Calculated properties

LiMgPdSn in F-43m by r2SCAN+rVV10 => mean atomic volume 16.7 Å3/atom [measured: volume 16.54 Å³/atom (diffraction)]
Sr4ZrO6 in R-3c by r2SCAN meta-GGA => shear modulus G 50 GPa, Young's modulus 128 GPa
TaGaO4 in I41md by r2SCAN+U => highest Γ-point phonon frequency without LO–TO splitting 869 1/cm, strength of the most intense infrared absorption line normalised to the summed strength of all lines 24 %, band strength A of the most intense infrared absorption 1811 km/mol per formula unit, total IR intensity per unit volume 116.83 km/mol per Å³
YIrAl in P-62m by r2SCAN, with independent particles => optical constant k of the film at 193 nm 1.98, real part of the film's complex refractive index at 193 nm 1.40
InZnON in Pca21 by AMSET without the carriers' screening of phonons (r2SCAN's bands fitted to HSE06's, with spin-orbit coupling) => fraction of hole scattering due to polar phonons in the pure crystal at 300 K 63 %, thermoelectric power factor (PF) anisotropy ratio, best/worst axis, with hole doping optimized for the best axis (AMSET, T = 300 K) 6.3, p-type PF_max (AMSET, best axis, 300 K) 12.5 μW/(cm K²), electrical conductivity σ computed with AMSET for 10¹⁹ cm⁻³ hole doping at 300 K 16 S/cm, AMSET-calculated mobility at 300 K for a hole concentration of 10¹⁹ cm⁻³ 10 cm²/Vs
Ta2Ga5 in P4/mbm by the Boltzmann equation for a metal (on r2SCAN's electron-phonon coupling, with PBEsol's spin-orbit correction) => r2SCAN electron mean free path at 300 K, including any spin-orbit correction 3.5 nm, phonon contribution to the electrical resistivity at 300 K at the r2SCAN level, with any spin-orbit coupling (SOC) correction included 77.71 μΩ-cm, ρ(300 K) for 8 nm × 8 nm wire (r2SCAN, SOC-corrected where applicable) 80.5 μΩ-cm, Drude relaxation time at 300 K (r2SCAN, with any spin-orbit correction) 5.7 fs, ρ_max/ρ_min over crystal directions 1.58, e-ph-limited resistivity at 300 K, minimised over current direction 58.68 μΩ-cm
SnSc3B in Pm-3m by GGA-PBEsol => mean atomic volume 19.5 Å3/atom [measured: volume 19.10 Å³/atom (diffraction)]
dolomite CaMg(CO3)2 in R-3 by HSE06 hybrid DFT => mean atomic volume 10.7 Å3/atom [measured: volume 10.71 Å³/atom (diffraction)]
Mg5CaP4 in P-3m1 by full matrix elements in PBEsol, on HSE06's bands => μe from full e–ph matrix elements 68 cm²/Vs, hole mobility calculated with full matrix elements 82 cm²/Vs
Y3Ni4Ga4 in I-43m by r2SCAN meta-GGA => mean linear thermal expansion coefficient at 300 K within the full quasi-harmonic approximation (r2SCAN) 11.9 ×10⁻⁶ K⁻¹, degree of cancellation of the positive thermal expansivity contribution by negative-γ phonon modes at T = 300 K (r2SCAN meta-GGA) 0.00 %
ordered Sr0.25Ca0.75O in R-3m by r2SCAN meta-GGA => static k value 15.0
La2Pt4Ga3 in Cmce by r2SCAN meta-GGA => room-temperature resistivity 140.5 μΩ-cm